Simulation summary

(010) LaAuS2 surface [C2/m], 6.9 Å slab
functional: HSE03
computed min. direct gap: 2.209 eV

(100) Pb4SnSSe4 surface [I4/m], 9.5 Å slab
functional: DFT (PBEsol)
computed min. direct gap: 0.737 eV

(100) CuBiS2 surface [Fdd2], 7.6 Å slab
functional: HSE06 hybrid DFT
computed min. direct gap: 1.960 eV
observed: bulk CuBiS2 (Pnma): band gap 1.65 eV (approximate value)

(11-20) RbLi2AcBi2 surface [P-3m1], 4.9 Å slab
functional: HSE06 hybrid DFT
computed min. direct gap: 1.150 eV

(101) MgTaN2 surface [I41/amd], 3.8 Å slab
functional: HSE06 hybrid DFT
computed min. direct gap: 0.904 eV

K2PdS2 [Immm], (100) surface, 7.2 Å film
functional: HSE06 hybrid DFT
computed min. direct gap: 1.624 eV

MgY2Te4 [C2/m]
functional: rSCAN
computed min. direct gap: 1.389 eV

Cs2ZrCl6 [Fm-3m]
functional: HSE06 hybrid DFT
computed min. direct gap: 5.124 eV
observed: Cs2ZrCl6 (Fm-3m): optical gap 4.77 eV (nanostructure, UV-visible absorption onset)